compound & symmetry & case & method & mean atomic volume [Å³ per atom] & measured \\
\hline
In$_{4}$SnC$_{2}$S & P$\bar{6}$m2, no. 187 & - & DFT-PBEsol & 18.0 & - \\
Cu$_{2}$InGa$_{4}$ & C2/m, no. 12 & under biaxial strain of +1.5% in the (100) plane & DFT-PBEsol & 17.2 & - \\
HfSnPt$_{2}$S$_{8}$ & P2/m, no. 10 & under biaxial strain of -2% in the (001) plane & r2SCAN+rVV10 & 20.5 & - \\
Pd$_{2}$MnGa & Fm$\bar{3}$m, no. 225 & - & TPSS & 14.5 & - \\
ScCuSSe & C2/m & - & hybrid DFT (HSE06) & 19.9 & - \\
InN & F$\bar{4}$3m, no. 216 & pressure: 5 GPa & DFT-PBEsol & 15.0 & InN (P63mc) at ambient pressure: volume = 15.39 Å³/atom (diffraction) \\
C$_{4}$Br$_{4}$S$_{3}$ & P$\bar{1}$, no. 2 & - & HSE06+D3 & 25.1 & - \\
Cs2SrTe2 & Ibam & - & PET-OMAD-S+D3(BJ) (machine-learned potential) & 48.3 & - \\
ordered Ga$_{0.875}$Al$_{0.125}$N & Cm, no. 8 & pressure: 2 GPa & DFT-PBEsol & 11.1 & - \\
Nb$_{4}$GaC$_{3}$ & P6$_{3}$/mmc, no. 194 & under biaxial strain of +0.8% in the (0001) plane & PET-MAD-S 1.6 (machine-learned potential) & 13.1 & - \\
BaCuO$_{6}$I & P312, no. 149 & - & SevenNet-l3i5 (machine-learned potential) & 15.4 & - \\
BaSrZrTiO6 & P4mm & - & DFT-PBEsol & 13.3 & - \\
W$_{3}$GaC$_{2}$ & P6$_{3}$/mmc, no. 194 & pressure: 4 GPa & DFT (r2SCAN) & 12.2 & - \\
LaAu3Al2 & P6/mmm & - & PET-MAD-S 1.6 (machine-learned potential) & 20.0 & - \\
AlIn3Ga4N6Sb2 & Pm & - & DFT-PBEsol & 16.2 & - \\
ordered CoIn$_{0.125}$Ga$_{0.125}$Al$_{0.75}$ & Fmmm, no. 69 & - & DFT-PBEsol & 11.7 & - \\
PdInSn & R3m, no. 160 & - & SevenNet-0 (machine-learned potential) & 22.3 & - \\
Ag$_{2}$NiAu & P4/mmm, no. 123 & pressure: 3 GPa & EAM (force field) & 15.3 & - \\
BaPtCdGa$_{2}$ & I$\bar{4}$m2, no. 119 & -0.75% [110] uniaxial strain & DFT-PBEsol & 22.3 & - \\
Ti$_{3}$NO$_{2}$ & P$\bar{3}$m1, no. 164 & - & OFR2 & 9.6 & - \\
Al$_{3}$P$_{2}$As & C2/m, no. 12 & ordered, space group C2/m & GFN1-xTB (tight binding) & 16.9 & - \\
OsTlBr6 & R-3m & -1.5% uniaxial strain along [11-20] & SevenNet-0 (machine-learned potential) & 35.2 & - \\
MgSnZn4O6 & P3 & - & DFT-PBEsol & 12.9 & - \\
BaNiCu$_{2}$ & R3m, no. 160 & under biaxial strain of +2% in the (0001) plane & MACE-MPA-0 (machine-learned potential) & 22.4 & - \\
ordered Ga$_{0.5}$Al$_{0.5}$P & Cm, no. 8 & - & DFT-PBEsol & 20.3 & - \\
C8H18N2Te4 & C2/m & - & r2SCAN+D3(BJ) & 13.8 & - \\
YNi & P63/mmc & - & PET-OMat-S (machine-learned potential) & 20.9 & YNi (Pnma): volume = 20.34 Å³/atom (diffraction) \\
Sn$_{2}$NbVO$_{8}$F$_{2}$ & Cm, no. 8 & - & PET-OMAD-S (machine-learned potential) & 16.0 & - \\
Zr4In2AlGa & Cmmm & - & DFT-PBEsol & 19.9 & - \\
InGa$_{6}$As$_{6}$Sb & R3m, no. 160 & pressure: 6 GPa & SOGGA & 22.2 & - \\
HfTiNi & Pnma, no. 62 & - & DFT-PBEsol & 16.1 & - \\
ZrTiSn2Se2 & P4mm & at 3 GPa & DFT-PBEsol & 20.0 & - \\